Calculated properties

LAK predicts that cubic Cr3Pb (Pm-3n, No. 223) (in the unit cell of Cr3Ga) has a density of states N(E) averaged over approximately EF ± 0.2 eV of 0.831 states/eV per atom and a largest atomic spin magnetic moment of 0.000 μ_B.

DFT (PBEsol) predicts that NaCl-type tungsten mononitride has a density of states N(E) averaged over approximately EF ± 0.2 eV of 0.589 states/eV per atom, an average vF of 9.074 10⁵ m/s and a relative energy vs. the wurtzite polymorph of 315.6 meV atom⁻¹.

DFT (r2SCAN) gives orthorhombic Nb2V3Mo3 (Pmm2, No. 25) a density of states N(E) averaged over approximately EF ± 0.2 eV of 0.997 states/eV per atom.

DFT (PBE) gives cubic WRu3 (Pm-3m, No. 221) (in the unit cell of NbRu3) a density of states N(E) averaged over approximately EF ± 0.2 eV of 0.903 states/eV per atom, an average vF of 4.877 10⁵ m/s, an arithmetic mean of the Voigt and Reuss shear moduli of 155.8 GPa, a Young's modulus E in the Hill approximation of 394.6 GPa, an elastic modulus C11 of 416.0 GPa and an elastic modulus C12 of 213.8 GPa.

DFT-LDA predicts that orthorhombic Fe2PtNi (Pmmm, No. 47) (+2.4% strain along the [010] axis, no transverse cell relaxation) has a density of states N(E) averaged over approximately EF ± 0.2 eV of 0.699 states/eV per atom, an average vF of 3.825 10⁵ m/s, a spin polarization around the Fermi energy of -36.90 % and a largest atomic spin magnetic moment of 2.614 μ_B.

DFT (PBEsol) gives tetragonal Sr2RuNbO6 (I4/m, No. 87) (+0.75% equibiaxial strain in (001)) a density of states N(E) averaged over approximately EF ± 0.2 eV of 0.334 states/eV per atom, a spin polarization around the Fermi energy of -69.56 %, a largest atomic spin magnetic moment of 0.748 μ_B, a strain energy of 1.186 meV atom⁻¹ and an average of the two in-plane principal stresses (tension taken as positive) of 2.432 GPa.

DFT (PBEsol) predicts that rhombohedral Nb5CN4 (R-3m, No. 166) (in the unit cell of Hf5CN4) has a density of states N(E) averaged over approximately EF ± 0.2 eV of 0.501 states/eV per atom.

DFT (r2SCAN) gives cubic HfNb3N4 (Pm-3m, No. 221) a density of states N(E) averaged over approximately EF ± 0.2 eV of 0.454 states/eV per atom.

DFT (PBEsol) gives cubic La2CoTiO6 (Fm-3m, No. 225) a density of states N(E) averaged over approximately EF ± 0.2 eV of 0.218 states/eV per atom, a spin polarization around the Fermi energy of 99.47 % and a largest atomic spin magnetic moment of 0.885 μ_B. As measured, La2CoTiO6 (P21/c) has an ordered moment of 2.88 μB (for Co, 1.5 K, neutron powder diffraction).

PBE+D3(BJ) predicts that trigonal NbWSe2Te2 (P3m1, No. 156) has a density of states N(E) averaged over approximately EF ± 0.2 eV of 0.570 states/eV per atom.

TPSS predicts that HfZr2N3 (P-3m1) has a density of states N(E) averaged over approximately EF ± 0.2 eV of 0.308 states/eV per atom.

LDA (VWN) predicts that trigonal Ti3Ta2Cu5 (P3m1, No. 156) has a density of states N(E) averaged over approximately EF ± 0.2 eV of 0.996 states/eV per atom.

DFT (PBE) predicts that tetragonal HfCoNiSi2 (I-4m2, No. 119) (+3.6% equibiaxial strain in (110)) has a density of states N(E) averaged over approximately EF ± 0.2 eV of 0.647 states/eV per atom, a spin polarization around the Fermi energy of 1.05 % and a largest atomic spin magnetic moment of 0.353 μ_B.

DFT (r2SCAN) gives SiGe (P63/mmc) a density of states N(E) averaged over approximately EF ± 0.2 eV of 0.337 states/eV per atom, an average vF of 11.83 10⁵ m/s, an arithmetic mean of the Voigt and Reuss shear moduli of 32.56 GPa, a Young's modulus E in the Hill approximation of 86.11 GPa, an energy per atom referenced to the P3m1 structure of 456.2 meV atom⁻¹ and a νH of 0.323.

DFT (r2SCAN) gives half-Heusler MnPtSb a density of states N(E) averaged over approximately EF ± 0.2 eV of 0.302 states/eV per atom, an average vF of 8.129 10⁵ m/s, a spin polarization around the Fermi energy of 42.19 % and a largest atomic spin magnetic moment of 4.121 μ_B. In the lab, it shows an ordered moment of 4.02 μB (for Mn, XMCD sum rules).

DFT (PBEsol) gives orthorhombic AgInCu (Imm2, No. 44) a density of states N(E) averaged over approximately EF ± 0.2 eV of 0.245 states/eV per atom, an average vF of 11.96 10⁵ m/s, a Drude ħω_p (rms average over x, y and z) of 8.038 eV and an orientationally averaged ρλ figure of merit of 9.983 10⁻¹⁶ Ω m².

vdW-DF-cx predicts that delta-hafnium(III) nitride has a density of states N(E) averaged over approximately EF ± 0.2 eV of 0.297 states/eV per atom, an average vF of 11.21 10⁵ m/s, an arithmetic mean of the Voigt and Reuss shear moduli of 158.6 GPa, a Young's modulus E in the Hill approximation of 400.5 GPa, an elastic modulus C11 of 608.7 GPa and an elastic modulus C12 of 117.6 GPa. Experiment gives it a shear modulus of 174 GPa (rock salt), a Young's modulus of 498 GPa (rock salt, orientation average from single-crystal elastic constants), a C11 of 679 GPa (rock salt) and a C12 of 119 GPa (rock salt).

DFT (PBEsol) predicts that hexagonal CoNi3 (P63/mmc, No. 194) has a density of states N(E) averaged over approximately EF ± 0.2 eV of 1.531 states/eV per atom, a spin polarization around the Fermi energy of -78.71 % and a largest atomic spin magnetic moment of 1.746 μ_B. When CoNi3 (alloy, Fm-3m) is measured, the ordered moment is 1.9 μB (for Co, neutron diffuse scattering).

rev-vdW-DF2 predicts that ZnSiN2 (P-6m2) (at 1.5 GPa) has a density of states N(E) averaged over approximately EF ± 0.2 eV of 0.416 states/eV per atom and an average vF of 3.470 10⁵ m/s.

DFT (PBE) gives monoclinic ordered PdGe0.4Si0.6 (C2/m, No. 12) (under an applied pressure of 4 GPa) (remark: doubtful: the average over energy may be far from the value at the Fermi level itself, and can even change the other way) a density of states N(E) averaged over approximately EF ± 0.2 eV of 0.323 states/eV per atom.

DFT (PBEsol) predicts that trigonal ScMn2Sb2 (P-3m1, No. 164) (-1.2% equibiaxial strain in (0001)) has a density of states N(E) averaged over approximately EF ± 0.2 eV of 0.821 states/eV per atom, a largest atomic spin magnetic moment of 3.230 μ_B, a strain energy of 2.244 meV atom⁻¹ and an average of the two in-plane principal stresses (tension taken as positive) of -1.141 GPa.

DFT (r2SCAN) gives rhombohedral HfZr2Nb2N5 (R3m, No. 160) (under an applied pressure of 8 GPa) a density of states N(E) averaged over approximately EF ± 0.2 eV of 0.330 states/eV per atom.

rSCAN predicts that cubic ReNiAs (F-43m, No. 216) has a density of states N(E) averaged over approximately EF ± 0.2 eV of 1.091 states/eV per atom and an average vF of 1.951 10⁵ m/s.

DFT (r2SCAN) predicts that trigonal TaWS2Se2 (P3m1, No. 156) (+1.5% equibiaxial strain in (0001)) has a density of states N(E) averaged over approximately EF ± 0.2 eV of 0.412 states/eV per atom.

revPBE predicts that rhombohedral Hf2Ti3CN4 (R3m, No. 160) (shear strain of +2.25% between the [0001] and [1-100] directions) has a density of states N(E) averaged over approximately EF ± 0.2 eV of 0.354 states/eV per atom.

BLYP gives PtNi3GeSi3 (Pm) a density of states N(E) averaged over approximately EF ± 0.2 eV of 0.348 states/eV per atom.

PBE+D3(BJ) predicts that hcp copper has a density of states N(E) averaged over approximately EF ± 0.2 eV of 0.321 states/eV per atom, an average vF of 9.707 10⁵ m/s and an energy relative to the face-centred cubic (fcc) structure of 8.03 meV atom⁻¹.

vdW-DF2 predicts that monoclinic Ti3VB4 (Pm, No. 6) (+2% equibiaxial strain in (001)) has a density of states N(E) averaged over approximately EF ± 0.2 eV of 0.560 states/eV per atom, a strain energy of 12.24 meV atom⁻¹ and an average of the two in-plane principal stresses (tension taken as positive) of 8.333 GPa.

PW91 predicts that trigonal CoCuNi (P3m1, No. 156) has a density of states N(E) averaged over approximately EF ± 0.2 eV of 1.043 states/eV per atom, an average vF of 3.075 10⁵ m/s, a spin polarization around the Fermi energy of -66.77 % and a largest atomic spin magnetic moment of 1.625 μ_B.

DFT (PBEsol) predicts that TaNb2N3 (P-6m2) (+1.5% biaxial strain in the (0001) plane) has a density of states N(E) averaged over approximately EF ± 0.2 eV of 0.103 states/eV per atom, a strain energy of 11.29 meV atom⁻¹ and an average of the two in-plane principal stresses (tension taken as positive) of 11.19 GPa.

DFT (PBE) gives tetragonal Ca2TiRuO6 (I4/m, No. 87) a density of states N(E) averaged over approximately EF ± 0.2 eV of 0.249 states/eV per atom and a spin polarization around the Fermi energy of -95.63 %.

DFT (PBE) gives orthorhombic CrGaF5 (Immm, No. 71) (+4.5% equibiaxial strain in (010)) a density of states N(E) averaged over approximately EF ± 0.2 eV of 0.166 states/eV per atom, a spin polarization around the Fermi energy of 100 % and a largest atomic spin magnetic moment of 3.753 μ_B.